Simulation summary

tetragonal ReMoO6 (space group P4/mmm) | r²SCAN+rVV10 (remark: doubtful: the cells may differ in a second way, such as a distortion that only some of them made, so their differences needn't come from the stated change) | atomic volume: 13.3 Å3/atom
Ba3PbNb2O9 (space group P63/mmc), -1% biaxial strain in the (0001) plane | DFT-PBEsol | strain energy Es: 1.874 meV atom⁻¹ | average in-plane stress (σxx + σyy)/2 (tensile > 0): -1.745 GPa
tetragonal ordered AlAs0.5Sb0.5 (space group P-4m2), +1% biaxial strain in the (001) plane | DFT-PBE | strain energy Es: 1.452 meV atom⁻¹ | average in-plane stress (σxx + σyy)/2 (tensile > 0): 0.879 GPa
tetragonal Ca3F2Br4 (space group I4/mmm) | DFT-PBE | conduction-band effective mass: 0.60 m_e
HgFe5O8 (space group I-4m2) | DFT (r2SCAN) | max. atomic spin moment ms: 4.070 μ_B
cubic ordered Al0.75In0.25P (space group P-43m), +1% biaxial strain in the (001) plane | HSE06@PBE | computed smallest direct gap: 2.297 eV
trigonal In2GaAs3 (space group P3m1) | DFT-PBEsol | ΔEf: -0.21 eV atom⁻¹
La2YSc3O9 (space group P3m1) | DFT-PBEsol | direction-averaged hole mass mh (harmonic mean): 3.679 m_e
rhombohedral ordered In0.5Ga0.5N (space group R-3m) | optB88-vdW | atomic volume: 11.7 Å3/atom
Fe4O3F5 (space group Amm2), -0.75% uniaxial strain along [010] | DFT-PBE (remark: doubtful) | mean density of states in a window of roughly ±0.4 eV centred on EF: 0.354 states/eV per atom | spin polarization around the Fermi energy: -6.07 %
orthorhombic ordered W0.25Mo0.75Te2 (space group Imm2), +1.5% uniaxial strain along [001] | hybrid DFT (HSE06) | computed smallest direct gap: 1.240 eV
trigonal Ti2CN (space group P3m1), +2.4% uniaxial strain along [0001] | DFT-PBE | mean density of states in a window of roughly ±0.4 eV centred on EF: 0.322 states/eV per atom | strain energy Es: 7.456 meV atom⁻¹ | σ_uniaxial (tensile > 0): 10.52 GPa
rhombohedral ZrSSe (space group R3m) | DFT-PBE | ⟨vF⟩: 1.804 10⁵ m/s
RuZrCrN3 (space group I4mm), on the lattice of HfZrCrN3 | DFT-PBE | mean NN distance: 2.139 Å | ⟨d⟩ from the Ru site to its 6 NNs: 2.251 Å
trigonal ordered Mg0.5Zn0.5Se (space group P3m1) | DFT-PBE | conduction-band effective mass: 0.14 m_e
trigonal Ta2TiC3 (space group P-3m1) | DFT (r2SCAN) | atomic volume: 10.8 Å3/atom
C-type Lu2O3 | SevenNet-l3i5 (machine-learned potential) | atomic volume: 13.9 Å3/atom [expt.: volume 14.04 Å³/atom (diffraction)]
monoclinic ordered Hf0.25Ti0.75Si (space group Pm), -1.5% biaxial strain in the (001) plane | MS2 | mean density of states in a window of roughly ±0.2 eV centred on EF: 0.275 states/eV per atom
tetragonal Ga3As2Sb (space group I-4m2) | DFT-PBE | lattice constant a: 4.192 Å | cell parameter along the c axis: 17.70 Å | volumetric mass density: 5.132 g/cm3 | mean NN distance: 2.545 Å
hexagonal BaPtCd (space group P-6m2) | DFT-PBE | K0: 44 GPa
SrZrNi4P4 (space group C2/m), at 6 GPa | SevenNet-l3i5 (machine-learned potential) | atomic volume: 13.6 Å3/atom
tetragonal FePt3 (space group P4/mmm), +2.25% biaxial strain in the (001) plane, other dimensions held | DFT-PBE | magnetic moment: 0.00 μB per atom [expt.: unstrained FePt3 (disordered, Fm-3m): saturation moment per atom 1 μB (disordered by plastic deformation, 24.9 at.% Fe)]
monoclinic AlGa2N3 (space group Cm) | DFT-PBEsol | total-energy difference E − E(ordered Cc): 1.663 meV atom⁻¹
orthorhombic ordered ZnS0.8Se0.2 (space group Imm2) | DFT (r2SCAN) | conduction-band effective mass: 0.18 m_e
Mn2P2S3Te3, nanosheet | DFT-PBE | mean density of states in a window of roughly ±0.2 eV centred on EF: 0.356 states/eV per atom | spin polarization around the Fermi energy: 50.42 % | max. atomic spin moment ms: 3.889 μ_B
cubic ordered W0.5Mo0.5O3 (space group Fm-3m), +3% biaxial strain in the (001) plane, other dimensions held | PW91 | strain energy Es: 39.75 meV atom⁻¹ | average in-plane stress (σxx + σyy)/2 (tensile > 0): 14.77 GPa
Bi2Se3, nanosheet | DFT-PBE | lowest optical phonon frequency at Γ (imaginary shown as negative): 37.70 1/cm
In4SeS3 (space group P1) | r²SCAN+D3(BJ) | atomic volume: 24.6 Å3/atom
monoclinic Ru2BSb (space group P21) | RPBE | atomic volume: 16.2 Å3/atom
ScBi2GaO6 (space group R3), on the lattice of ScBi2AlO6 | RPBE | conduction-band effective mass: 0.63 m_e
CuAu-ordered InGaP2 (space group P-4m2) | GFN1-xTB (tight binding) (remark: without LO-TO splitting) | highest optical phonon frequency at Γ: 334 1/cm [expt.: InGaP2 (alloy, F-43m): highest zone-centre phonon 372 cm⁻¹ (infrared transmission)]
monoclinic Pb2CGe (space group Cm) | DFT-PBE (remark: doubtful: it includes the strain energy of another functional's geometry) | ΔEf: 0.97 eV atom⁻¹